Simulation summary

When ordered AlSb$_{0.75}$P$_{0.25}$ [P$\bar{4}$3m] (biaxial ε$_{∥}$ = -3%, (001) plane) is calculated with HSE06@PBE, the calculated band gap is 1.26 eV.
We ran B3LYP on CSi$_{6}$Sn [P$\bar{4}$2m] (uniaxial strain ∥ [001]: +2.25%) (remark: doubtful: the k-points may have missed a band edge, or a crossing of bands) and found that its calculated band gap is 0.74 eV.
When Ge$_{13}$Pb$_{3}$ [P3m1] (2 GPa) is calculated with SCAN, the calculated band gap is 0.00 eV.
When CuNiPdZn [F$\bar{4}$3m] is calculated with LDA, the calculated band gap is 0.00 eV.
We ran GW (G0W0@PBE) on O$_{3}$PbTi [Amm2] and found that its calculated band gap is 3.61 eV.
We ran PBE+D3(BJ) on Mo₃ReS₅Se₃ [Pm] (biaxial ε∥ = +1.5%, (001) plane) and found that its calculated band gap is 0.00 eV.
We ran HSEsol on cubic SrSnO3 [Pm-3m] and found that its calculated band gap is 2.56 eV. When SrSnO3 (Pnma) is measured, the optical gap is 3.88 eV (298 K, direct allowed transition, undoped, UV-visible absorption).
We ran PBE on a 2D sheet of S$_{4}$WZr (uniaxial strain of -0.5% in the sheet plane, transverse to the shortest primitive vector) and found that its calculated band gap is 0.00 eV.
We ran PBE+D3(BJ) on Hf2ZrTiS8 [P2/m] and found that its calculated band gap is 0.36 eV.
When Ni$_{2}$Ru$_{3}$ [Immm] is calculated with PBE, the calculated band gap is 0.00 eV.
We ran PBEsol on Rh$_{3}$Si$_{2}$ [P$\bar{3}$m1] (biaxial ε$_{∥}$ = -1%, (0001) plane) and found that its calculated band gap is 0.00 eV.
We ran PBE on Co$_{6}$Zr$_{7}$ [R$\bar{3}$m] (with the lattice vectors of Nb$_{7}$Co$_{6}$) and found that its calculated band gap is 0.00 eV.
We ran WC on HfO$_{8}$Ti$_{2}$W [Imm2] (uniaxial strain ∥ [010]: -2.4%) and found that its calculated band gap is 0.00 eV.
When Cd$_{2}$HgMgSe$_{4}$ [Pmm2] is calculated with HSE06@PBE, the calculated band gap is 1.24 eV.
When LiNa$_{3}$S$_{4}$Zn$_{2}$ [Imm2] (5 GPa) is calculated with RPBE, the calculated band gap is 1.80 eV.
We ran r2SCAN on ordered Ge$_{0.25}$Si$_{0.75}$O$_{2}$ [C2] (+2.4% equibiaxial strain in (001), other strain components zero) and found that its calculated band gap is 5.47 eV.
When TaVO5 [Pm] (on the lattice of TaNbO5) is calculated with BLYP, the calculated band gap is 0.51 eV.
When InGaS3 [Cm] (on the lattice of InGaSe3) is calculated with LDA, the calculated band gap is 0.26 eV. Experiment gives unstrained InGaS3 (P61) a band gap of 2.73 eV (imaging spectroscopic ellipsometry).
When Ca$_{2}$O$_{6}$ScV [I4/m] (biaxial ε$_{∥}$ = -1%, (001) plane) is calculated with HSE06, the calculated band gap is 2.94 eV.
We ran PW91 on Se$_{2}$Zr [P2$_{1}$/c] and found that its calculated band gap is 0.22 eV. When Se2Zr (1T, P-3m1) is measured, the band gap is 1.2 eV.
When Co$_{2}$GePbPt$_{2}$ [P$\bar{6}$m2] is calculated with r2SCAN, the calculated band gap is 0.00 eV.
When Co$_{9}$MoTa$_{2}$ [R3m] (biaxial ε$_{∥}$ = -0.8%, (0001) plane) is calculated with PBE, the calculated band gap is 0.00 eV.
When Zn2SeTe [P3m1] (+3% shear strain between [11-20] and [1-100]) is calculated with PBE, the calculated band gap is 0.36 eV. As measured, unstrained ZnSe0.5Te0.5 (alloy, F-43m) has a band gap of 2.3 eV.
We ran PBE0@PBE on ordered Mg$_{0.5}$Cd$_{0.5}$Se [R3m] (biaxial ε$_{∥}$ = -0.5%, (10$\bar{1}$0) plane) and found that its calculated band gap is 2.74 eV.
When Ti2W2AlC3 [P3m1] is calculated with PW91, the calculated band gap is 0.00 eV.
When Cu2CdHfO4 [P-3m1] is calculated with r2SCAN, the calculated band gap is 0.00 eV.
We ran PBE0 on ordered CoGe$_{0.25}$Si$_{0.75}$ [R3] (4.5 GPa) (remark: doubtful: the step to a band edge, which was taken from another method's bands, may not hold here) and found that its calculated band gap is 0.72 eV.
We ran PBE on BiInS$_{2}$ [P$\bar{6}$m2] (6 GPa) and found that its calculated band gap is 0.00 eV.
We ran LDA+SOC on a 2D sheet of As$_{2}$Te$_{3}$ and found that its calculated band gap is 0.47 eV.
When MgZnO2 [R-3m] (-1.5% biaxial strain in the (0001) plane) is calculated with rev-vdW-DF2, the calculated band gap is 2.42 eV. Experimentally, MgZnO2 (alloy, P63mc) has a band gap of 4.5 eV (film).
We ran PBE on cubic CaF$_{2}$ and found that its calculated band gap is 7.14 eV. When it is measured, the band gap is 12.5 eV.
When CrMoS$_{2}$Se$_{2}$ [P3m1] is calculated with rev-vdW-DF2 (remark: doubtful: the gap is so narrow that the bands may be crossed or inverted), the calculated band gap is 0.04 eV.